compound, space group, case, experimental value, theory, remark, result
Nb, "Cccm, No. 66", -, -, r2SCAN, -, "resistivity temperature coefficient α at 300 K 0.35 % per K; 77 K resistivity 6.7 μΩ cm; 300 K resistivity of a 8 nm line along the most conductive of the three axes 37 μΩ cm; current-weighted electron mean free path at 300 K 2.6 nm; transport relaxation time τtr (Drude model, 300 K) 4.7 fs; Wiedemann–Franz electronic thermal conductivity at 300 K 20 W/(m·K)"
P4ON6, "Pnnm, No. 58", -, -, r2SCAN, -, low-frequency dielectric constant 7
AlScN2, "Pmc2_1, No. 26", conduction-band electrons, -, HSE06+SOC, -, thermoelectric power at 600 K and a carrier density of 1e+18 cm⁻³ -662 μV/K; thermoelectric power at 600 K and a carrier density of 1e+19 cm⁻³ -464 μV/K; thermoelectric power at 600 K and a carrier density of 1e+20 cm⁻³ -274 μV/K; thermoelectric power at 600 K and a carrier density of 1e+21 cm⁻³ -114 μV/K
Ca4EuO10B3, "Cm, No. 8", -, -, r2SCAN and HSE06, -, elastic stiffness constant C11 168 GPa; elastic stiffness constant C12 67.9 GPa; elastic stiffness constant C13 83.3 GPa; elastic stiffness constant C22 172 GPa; elastic stiffness constant C23 67.8 GPa; elastic stiffness constant C33 166 GPa
beta-Sr2SiO4, "P2_1/c, No. 14", at 600 K, -, r2SCAN, -, phonon frequency below which 50% of the heat is carried 56 cm⁻¹; phonon frequency below which 90% of the heat is carried 368 cm⁻¹
FeKS2, "C2/c, No. 15", -, -, r2SCAN, -, E_f -1.0 eV/atom
PdSeO3, "C2/m, No. 12", -, -, r2SCAN+rVV10, -, mean Pd on-site force constant 332 N/m; mean Se on-site force constant 496 N/m; mean O on-site force constant 248 N/m
AgCuCdSiTe4, I-4, -, -, HSE06+SOC, -, electrical conductivity per relaxation time σ/τ of the undoped material at 600 K 0.00028 ×10¹⁸ per Ω m s; electrical conductivity per relaxation time σ/τ of the undoped material at 900 K 0.013 ×10¹⁸ per Ω m s
FeOF, Pmn21, -, -, r2SCAN+U, -, r.m.s. amplitude of vibration of iron parallel to the a axis at 298 K 0.064 angstrom; rms displacement of Fe along the b axis at 298 K 0.072 angstrom; r.m.s. amplitude of thermal vibration of Fe along the c-axis at T = 298 K 0.070 angstrom; r.m.s. amplitude of vibration of oxygen parallel to the a axis at 298 K 0.071 angstrom; rms displacement of O along the b axis at 298 K 0.090 angstrom; r.m.s. amplitude of thermal vibration of O along the c-axis at T = 298 K 0.078 angstrom
ZnCdSeS, "R3m, No. 160", holes in the valence band, -, HSE06+SOC, -, thermoelectric power at 900 K and a carrier density of 1e+18 cm⁻³ 637 μV/K; thermoelectric power at 900 K and a carrier density of 1e+19 cm⁻³ 440 μV/K; thermoelectric power at 900 K and a carrier density of 1e+20 cm⁻³ 254 μV/K; thermoelectric power at 900 K and a carrier density of 1e+21 cm⁻³ 114 μV/K
Ag2Ca3F8, "P2/m, No. 10", -, -, HSE06, -, electronic contribution to the dielectric constant 2.05; refractive index (RI) 1.43; Δn 0.024; reflectance in the transparent region below the gap 0.031; electronic polarizability αe 14.5 Å³ per formula unit
NiCa2TeO6, "P2_1/c, No. 14", at 600 K, -, r2SCAN+U, -, lattice thermal conductivity (κl) along [100] 2.9 W/(m·K); phonon thermal conductivity along b 2.8 W/(m·K); κph ∥ c 3.0 W/(m·K)
InCdSbTe, "R3m, No. 160", -, -, r2SCAN+rVV10 and r2SCAN, -, "largest squared electromechanical coupling factor for thickness-shear vibration 0.0 %; maximum clamped-film piezoelectric constant e31,f 0.03 C m⁻²; maximum piezoelectric energy-harvesting figure of merit (FOM) 0 GPa"
BaSr2O3, Immm, -, -, r2SCAN, -, frequency of the highest polar LO mode 455 cm⁻¹
Al3Ir, "P6_3/mmc, No. 194", -, -, r2SCAN, -, superconducting Tc (mu* = 0.10) 3.1 K; superconducting Tc (mu* = 0.16) 1.3 K
SiTe2, "P2_1/c, No. 14", holes in the valence band, -, HSE06+SOC, -, thermoelectric power at 600 K and a carrier density of 1e+18 cm⁻³ 530 μV/K; thermoelectric power at 600 K and a carrier density of 1e+19 cm⁻³ 337 μV/K; thermoelectric power at 600 K and a carrier density of 1e+20 cm⁻³ 179 μV/K; thermoelectric power at 600 K and a carrier density of 1e+21 cm⁻³ 92 μV/K
Rh2O3(II), -, -, -, r2SCAN+SOC, "The undoped crystal's own electrons and holes change the coefficient by 10 μV/K or more up to 10¹⁸ per cm³ at 600 K and up to 10¹⁹ at 900 K, and the second set's often at heavier doping and lower temperature too. Those values, of which some even have their sign reversed, hang on the gap, and on giving electrons and holes the same relaxation time. r2SCAN usually makes a gap too narrow. HSE06 gives these bands a gap of 2.53 eV", ni at 600 K 4.6e+16 cm⁻³; ni at 900 K 2.4e+18 cm⁻³
Ir2S3, Pbcn, at 300 K, -, r2SCAN, -, median heat-carrier MFP 130 nm; median vg of heat-carrying phonons 2.9 km s⁻¹; median relaxation time τ of the heat carriers 49 ps
U4FeGa12, Im-3m, -, -, r2SCAN, -, F_vib including zero-point energy at 50 K 25 meV/atom; F_vib including zero-point energy at 100 K 21 meV/atom; F_vib including zero-point energy at 200 K -1 meV/atom; F_vib including zero-point energy at 298 K -34 meV/atom; F_vib including zero-point energy at 600 K -180 meV/atom; F_vib including zero-point energy at 1000 K -433 meV/atom
minyulite (KAl2(PO4)2(OH)·4H2O), -, -, "refractive index = 1.531 (minyulite, at 589 nm, least principal value), refractive index = 1.534 (minyulite, at 589 nm, middle principal value)", r2SCAN and r2SCAN+rVV10, -, refractive index for light polarized along the a axis 1.556; refractive index nb (E ∥ b) 1.563; refractive index nc (E ∥ c) 1.553
Rb2AgVSe4, Fddd, at 300 K, -, r2SCAN+rVV10, -, lattice contribution to the thermal conductivity along a within one grain of size 100 nm 0.57 W/(m·K); grain-interior phonon thermal conductivity parallel to b at 100 nm grain size 0.28 W/(m·K); κL ∥ c (within one 100 nm grain) 0.29 W/(m·K)
Lu4Ir7Ge6, Im-3m, -, -, PBEsol+SOC, -, plasma frequency 2.5 eV; RMS Fermi speed 0.33 ×10⁶ m/s; electron–phonon coupling-weighted log-average phonon energy ħω_log 15 meV; Allen–Dynes root-mean-square phonon frequency ω2 18 meV; product λ⟨ω²⟩ of electron-phonon coupling strength and mean-square phonon energy 80 meV²; λ-weighted median phonon energy 16 meV
6H-perovskite Ir2MgBa3O9, -, -, -, r2SCAN, -, r.m.s. amplitude of thermal vibration of Ba along the c-axis at T = 298 K 0.086 angstrom; u_rms of Ba perpendicular to c at 298 K 0.080 angstrom; r.m.s. amplitude of thermal vibration of Mg along the c-axis at T = 298 K 0.075 angstrom; u_rms of Mg perpendicular to c at 298 K 0.075 angstrom; r.m.s. amplitude of thermal vibration of Ir along the c-axis at T = 298 K 0.058 angstrom; u_rms of Ir perpendicular to c at 298 K 0.058 angstrom
InFeZn3O6, "R3m, No. 160", -, -, r2SCAN+U and HSE06, -, electronic contribution to the dielectric constant 4.10; ε_ionic 6.52; refractive index (RI) 2.02; Δn 0.001; reflectance in the transparent region below the gap 0.115; electronic polarizability αe 15.9 Å³ per formula unit
HfCa2S4, "Cmmm, No. 65", holes in the valence band, -, HSE06+SOC, -, thermoelectric power at 600 K and a carrier density of 1e+18 cm⁻³ 638 μV/K; thermoelectric power at 600 K and a carrier density of 1e+19 cm⁻³ 442 μV/K; thermoelectric power at 600 K and a carrier density of 1e+20 cm⁻³ 264 μV/K; thermoelectric power at 600 K and a carrier density of 1e+21 cm⁻³ 138 μV/K
FeGe2, "I4/mcm, No. 140", at 300 K, -, r2SCAN, -, median heat-carrier MFP 25 nm; median vg of heat-carrying phonons 3.0 km s⁻¹; median relaxation time τ of the heat carriers 7.9 ps
beta-TeI, -, -, -, r2SCAN+rVV10, -, F_vib including zero-point energy at 50 K 13 meV/atom; F_vib including zero-point energy at 100 K 3 meV/atom; F_vib including zero-point energy at 200 K -33 meV/atom; F_vib including zero-point energy at 298 K -81 meV/atom; F_vib including zero-point energy at 600 K -273 meV/atom; F_vib including zero-point energy at 1000 K -587 meV/atom
LaTaO4, I41/a, -, "LaTaO4 (P21/c): highest zone-centre phonon = 832 cm⁻¹ (polycrystal, 97.5% dense, infrared reflectivity fit)", r2SCAN, without LO-TO splitting, highest phonon wavenumber at q = 0 (without LO–TO splitting) 827 cm⁻¹
AgAlSiO4, I-4, -, -, r2SCAN, -, electron Fröhlich coupling constant 2.23; polaron binding energy for electrons 127 meV; electron polaron mass 0.72 m₀; αh 8.06; ⟨ħω_LO⟩ 55 meV
Hf6Zn6O, Fd-3m, "O 1s core level, reference: IrO2, in space group 136", -, r2SCAN, -, binding energy relative to the Fermi level 531.75 eV; core-level ΔEb 1.75 eV; initial-state term of the binding energy shift ΔEB 1.22 eV; final-state contribution to the core-level shift 0.53 eV
Fe2Ba2LiN3, "C2/c, No. 15", -, -, HSE06, -, electronic contribution to the dielectric constant 7.06; refractive index (RI) 2.66; Δn 0.437; reflectance in the transparent region below the gap 0.205; electronic polarizability αe 21.9 Å³ per formula unit
Sn3O4, "P2_1/c, No. 14", at 300 K, -, r2SCAN+rVV10, -, phonon thermal conductivity (κph) 8.6 W/(m·K); monoisotopic lattice thermal conductivity 8.8 W/(m·K); lattice thermal conductivity of a polycrystal with 100 nm grains 4.5 W/(m·K); thermal diffusivity of the lattice 4.2 mm²/s; isochoric volumetric heat capacity 2.05 MJ/(m³ K); heat-capacity-weighted phonon–phonon linewidth in per cent of frequency 1.2